At the r2SCAN level, SrO in P21/c shows a bulk modulus B0 of 79 GPa. Experimentally, SrO (Fm-3m) has a bulk modulus of 91 GPa (powder, high-pressure X-ray diffraction).
At the r2SCAN level, HfSi2Ta3 in Fmm2 shows a bulk modulus B0 of 206 GPa.
At the r2SCAN level, O4PtZr in P-421m shows a bulk modulus B0 of 231 GPa.
According to r2SCAN, BiRhSb in P21/c has a bulk modulus B0 of 102 GPa.